Simulation summary

crystal & symmetry & experiment & functional & orientationally averaged effective hole mass (harmonic average) [m₀] & maximum spin magnetic moment on a single atom [μ_B] \\
\hline
Mn2V2O7 & C2/c & Mn2V2O7 (alpha, triclinic, P-1): ordered moment = 5.19 μB (single crystal, for Mn, 4 K, single-crystal neutron diffraction refinement) & HSE06 hybrid DFT & 1.546 & 4.210 \\